Crystal  Space group  Case  Theory  Calculated band gap [eV]  measured
Hf2GaRbO6  P4/mmm, No. 123  -  r²SCAN  2.19  -
H4MnAs3NS6  R3, No. 146  (0001) in-plane biaxial strain of +1.5%  BLYP  1.40  unstrained H4MnAs3NS6 (R3): band gap = 2.08 eV (optical absorption edge)
Ir2BaB2  I4/mmm, No. 139  -  LDA  0.00  -
GaInAl2Se2S2  Cm, No. 8  Cm chemical order, 0% hetero-pairs  HSE06+D3  2.28  -